DFT results

* InGa2N3 [C2221]: GFN1-xTB (tight binding) average volume per atom 14.1 Å³/atom
* hexagonal ThSi [P63/mmc], -3% uniaxial strain along [0001]: PET-OMat-S (machine-learned potential) average volume per atom 32.7 Å³/atom; vs measured: unstrained ThSi (Pnma): volume 24.08 Å³/atom (diffraction)
* B2 VRu: GGA-PBE average volume per atom 13.6 Å³/atom; vs measured: volume 13.50 Å³/atom (diffraction)
* monoclinic HfSi2O6 [C2]: PW91 average volume per atom 16.2 Å³/atom
* trigonal WTiN2 [P3m1]: PET-OMat-S (machine-learned potential) average volume per atom 10.1 Å³/atom
* SnC2Si9 [P3]: GGA-PBE average volume per atom 17.5 Å³/atom
* trigonal Hf2Zr3TaN6 [P3m1], -4.5% biaxial strain in the (0001) plane: r²SCAN average volume per atom 10.9 Å³/atom
* CaF2-type CoSi2, -2.25% biaxial strain in the (110) plane: GGA-PBEsol average volume per atom 12.2 Å³/atom; vs measured: unstrained CoSi2 (Fm-3m): volume 12.87 Å³/atom (diffraction)
* CdMnSe2 [Pm]: PET-OMat-S (machine-learned potential) average volume per atom 27.8 Å³/atom
* SnGe3S2Se2 [Pm], -1.2% uniaxial strain along [010]: rev-vdW-DF2 average volume per atom 23.1 Å³/atom
* tetragonal CuTlSe2 [I-42d]: PBE+D3(BJ) average volume per atom 26.0 Å³/atom; vs measured: volume 24.81 Å³/atom (diffraction)
* SrHg2SnO5 [P3m1]: PBE+D3(BJ) average volume per atom 14.1 Å³/atom
* rhombohedral FeVO3 [R3c]: r²SCAN average volume per atom 9.9 Å³/atom
* zinc-blende AlP, +2% biaxial strain in the (111) plane: GGA-PBEsol average volume per atom 21.1 Å³/atom
* wurtzite CdTe [P63mc]: PBE+D3 average volume per atom 34.4 Å³/atom; vs measured: CdTe (F-43m): volume 34.01 Å³/atom (diffraction)
* Al, started as I4/mmm: PET-OMat-S (machine-learned potential) average volume per atom 16.4 Å³/atom; vs measured: volume 16.41 Å³/atom (diffraction)
* orthorhombic NbWMoSi6 [Fmm2]: PET-MAD-S 1.6 (machine-learned potential) average volume per atom 13.7 Å³/atom
* Ir: revTPSS average volume per atom 14.1 Å³/atom; vs measured: volume 14.15 Å³/atom (diffraction)
* Ta3NbC4 [C2/m], +2% biaxial strain in the (001) plane: PET-OMAD-S (machine-learned potential) average volume per atom 11.2 Å³/atom
* antiperovskite Mn3GaC: GGA-PBE average volume per atom 11.1 Å³/atom; vs measured: volume 11.83 Å³/atom (diffraction)
* monoclinic WHfS2Se2 [Pm]: PBE+D3(BJ) average volume per atom 20.5 Å³/atom
* β-Si3N4, +2.25% biaxial strain in the (0001) plane: GGA-PBEsol average volume per atom 10.9 Å³/atom; vs measured: unstrained Si3N4 (P63/m): volume 10.40 Å³/atom (295 K, diffraction)
* L12 PdCu3 [Pm-3m], +2% biaxial strain in the (111) plane: WC average volume per atom 12.6 Å³/atom; vs measured: unstrained PdCu3 (Pm-3m): volume 12.56 Å³/atom (diffraction)
* trigonal HgZnS2 [P3m1], +1% biaxial strain in the (10-10) plane: Stillinger-Weber (force field) average volume per atom 22.5 Å³/atom